At the DD-r²SCANH with spin-orbit coupling level, TeO3 (Fddd, #70) shows a calculated VBM–CBM gap of 5.41 eV. Experimentally, TeO3 (VF3-type rhombohedral (phase I, beta-TeO3), R-3c) has a band gap of 3.25 eV (powder).
According to HSE06, LaAuO3 (Pnma, #62) has a calculated VBM–CBM gap of 2.68 eV.
At the PBEsol level, Co2AlS4 (Fd-3m) shows a calculated VBM–CBM gap of 0.00 eV.
According to r2SCAN, Li4Ga3AlGe4 (P6_3mc, #186) has a density ρ of 4.47 g/cm^3, an E_hull (compound itself excluded from the hull) of 21 meV per atom, an E_coh per atom of 3.14 eV atom⁻¹ and a density of states at the Fermi energy of 0.01 per eV per atom.